Simulation summary

Nb3W2Mo2 [R-3m] by optB88-vdW => calculated VBM–CBM gap 0.00 eV
Sr2LuRuO6 [P4/mmm] by r²SCAN (remark: not the ground state) => calculated VBM–CBM gap 0.00 eV
LaRhAuGa2 [P4/nmm] by rVV10 => calculated VBM–CBM gap 0.00 eV
Hg3ZnS4 [Amm2], Imm2 order by BEEF-vdW (remark: doubtful: the gap is so narrow that the bands may be crossed or inverted) => calculated VBM–CBM gap 0.06 eV
Rh3Ga [Fm-3m] by PBEsol+DMFT => calculated VBM–CBM gap 0.00 eV
Sr2HfSe4 [P21/m], in the Ba2HfSe4 lattice by HSE06 => calculated VBM–CBM gap 3.13 eV
Zr5Ni3 [P4/mmm] by HLE17 => calculated VBM–CBM gap 0.00 eV
LiScTaCoCu2Al3 [Pm] by HSE06 => calculated VBM–CBM gap 0.00 eV
CoAlCl6 [C2/m] by HSE06 => calculated VBM–CBM gap 3.47 eV
PtAuO2 [P2/m], uniaxial strain ∥ [001]: -1% by r²SCAN => calculated VBM–CBM gap 0.00 eV
BaTa2As2O11 [R-3m], shear strain of +4.5% between the [1-100] and [11-20] directions by HSE06 => calculated VBM–CBM gap 4.25 eV
C5H8F4N2O [C2/c], +1.5% (001) biaxial strain by DD-r2SCANH => calculated VBM–CBM gap 9.42 eV
PdPt2Sb2 [R-3m], -1% uniaxial strain along [11-20] by PBEsol => calculated VBM–CBM gap 0.00 eV
full-Heusler MnCo2Ge, +2% (111) biaxial strain by rVV10 => calculated VBM–CBM gap 0.00 eV; vs experiment: unstrained MnCo2Ge (L21 Heusler, Fm-3m): band gap = 0 eV (metallic, no gap)
Ag2MgSiS4 [Pmn21], on the lattice of Ag2CdSiS4 by TASK => calculated VBM–CBM gap 3.22 eV
RbCdCl2Br [P4/mmm] by evGW@r2SCAN => calculated VBM–CBM gap 4.20 eV